{"formula": "Fe5CoSe6", "sg": "No. 164", "case": "-0.75% uniaxial strain along [11-20]", "xc": "DFT-PBE", "lattice constant a [Å]": 3.806, "lattice constant c [Å]": 15.17, "density [g/cm³]": 7.124, "mean distance to the nearest neighbour [Å]": 2.485, "shortest distance from Se to its first shell of neighbours [Å]": 2.495, "longest distance from Se to its first shell of neighbours [Å]": 2.593}
{"formula": "cubic BaTiO3", "sg": "Pm-3m", "case": "+2% uniaxial strain along [111]", "experimental value": "unstrained BaTiO3 (cubic perovskite, Pm-3m): density 6 g/cm³ (approximate); unstrained BaTiO3 (cubic, Pm-3m): a = 4.031 Å", "xc": "DFT-PBE", "lattice constant a [Å]": 4.050, "density [g/cm³]": 5.832, "mean distance to the nearest neighbour [Å]": 2.188, "shortest distance from O to its first shell of neighbours [Å]": 2.025, "longest distance from O to its first shell of neighbours [Å]": 2.025, "mean transverse strain [%]": -0.388}
{"formula": "LaTiTaO6", "sg": "No. 33", "case": "-0.75% biaxial strain in the (001) plane", "xc": "DFT-PBE", "lattice constant a [Å]": 11.02, "lattice constant b [Å]": 5.434, "lattice constant c [Å]": 7.636, "density [g/cm³]": 6.738, "mean distance to the nearest neighbour [Å]": 1.982, "shortest distance from O to its first shell of neighbours [Å]": 1.862}
{"formula": "Fe3RhCo2", "sg": "No. 51", "xc": "DFT-PBE", "lattice constant a [Å]": 5.805, "lattice constant b [Å]": 2.895, "lattice constant c [Å]": 8.726, "density [g/cm³]": 8.794, "mean distance to the nearest neighbour [Å]": 2.485, "shortest distance from Co to its first shell of neighbours [Å]": 2.448}
{"formula": "Be4TeO7", "sg": "No. 216", "experimental value": "a = 7.577 Å (diffraction), density 4.2 g/cm³ (cubic, powder, measured density)", "xc": "DFT-PBEsol", "lattice constant a [Å]": 7.605, "density [g/cm³]": 4.163, "mean distance to the nearest neighbour [Å]": 1.655, "shortest distance from Te to its first shell of neighbours [Å]": 1.932, "longest distance from Te to its first shell of neighbours [Å]": 1.932}
{"formula": "MgZn4S5", "sg": "No. 160", "case": "at 8 GPa", "xc": "DFT (LDA)", "lattice constant a [Å]": 3.681, "lattice constant c [Å]": 45.34, "density [g/cm³]": 4.176, "mean distance to the nearest neighbour [Å]": 2.246, "shortest distance from Mg to its first shell of neighbours [Å]": 2.308, "longest distance from Mg to its first shell of neighbours [Å]": 2.347}
{"formula": "Ga6AlAs6Sb", "sg": "No. 8", "xc": "DFT-PBEsol", "lattice constant a [Å]": 13.48, "lattice constant b [Å]": 4.071, "lattice constant c [Å]": 12.20, "density [g/cm³]": 5.067, "mean distance to the nearest neighbour [Å]": 2.473, "β of the conventional cell [°]": 95.75}
{"formula": "Sr2MnCoO6", "sg": "No. 123", "xc": "DFT-PBEsol", "lattice constant a [Å]": 5.386, "lattice constant c [Å]": 3.728, "density [g/cm³]": 5.913, "mean distance to the nearest neighbour [Å]": 2.034}
{"formula": "Al3P2As", "sg": "No. 156", "case": "+1% uniaxial strain along [0001]", "xc": "DFT-PBE", "lattice constant a [Å]": 3.930, "lattice constant c [Å]": 19.61, "density [g/cm³]": 2.758, "mean distance to the nearest neighbour [Å]": 2.414, "shortest distance from P to its first shell of neighbours [Å]": 2.403, "longest distance from P to its first shell of neighbours [Å]": 2.410}
{"formula": "BaSnO3", "sg": "Imma", "experimental value": "BaSnO3 (cubic, Pm-3m): density 7.23 g/cm³ (calculated from lattice constant)", "xc": "DFT-PBEsol", "lattice constant a [Å]": 5.838, "lattice constant b [Å]": 8.255, "lattice constant c [Å]": 5.842, "density [g/cm³]": 7.172, "mean distance to the nearest neighbour [Å]": 2.221, "shortest distance from Sn to its first shell of neighbours [Å]": 2.065}
{"formula": "Pr2MnGe2", "sg": "No. 127", "xc": "DFT-PBE", "lattice constant a [Å]": 7.252, "lattice constant c [Å]": 4.541}
{"formula": "TbNi9Si4", "sg": "No. 140", "xc": "DFT-PBE", "lattice constant a [Å]": 7.777, "lattice constant c [Å]": 11.39}
{"formula": "ZnSnO3 (zinc tin trioxide)", "sg": "No. 155", "xc": "DFT-r2SCAN", "lattice constant a [Å]": 5.274, "lattice constant c [Å]": 14.24, "density [g/cm³]": 6.742, "mean distance to the nearest neighbour [Å]": 2.031}
{"formula": "Fe2CoNi", "sg": "No. 187", "case": "+1% biaxial strain in the (11-20) plane", "xc": "DFT-PBEsol", "lattice constant a [Å]": 2.467, "lattice constant c [Å]": 8.195, "density [g/cm³]": 8.902, "mean distance to the nearest neighbour [Å]": 2.433, "shortest distance from Fe to its first shell of neighbours [Å]": 2.433, "longest distance from Fe to its first shell of neighbours [Å]": 2.503}
{"formula": "NaAgB2Te4", "sg": "No. 97", "xc": "DFT-PBEsol", "lattice constant a [Å]": 7.691, "lattice constant c [Å]": 6.027, "density [g/cm³]": 6.175, "mean distance to the nearest neighbour [Å]": 2.461}
{"formula": "Ti2AuCuSi4", "sg": "P-4m2", "case": "at 5 GPa", "xc": "DFT-PBEsol", "lattice constant a [Å]": 3.588, "lattice constant c [Å]": 8.531, "density [g/cm³]": 7.087, "mean distance to the nearest neighbour [Å]": 2.550, "shortest distance from Cu to its first shell of neighbours [Å]": 2.532, "longest distance from Cu to its first shell of neighbours [Å]": 2.537}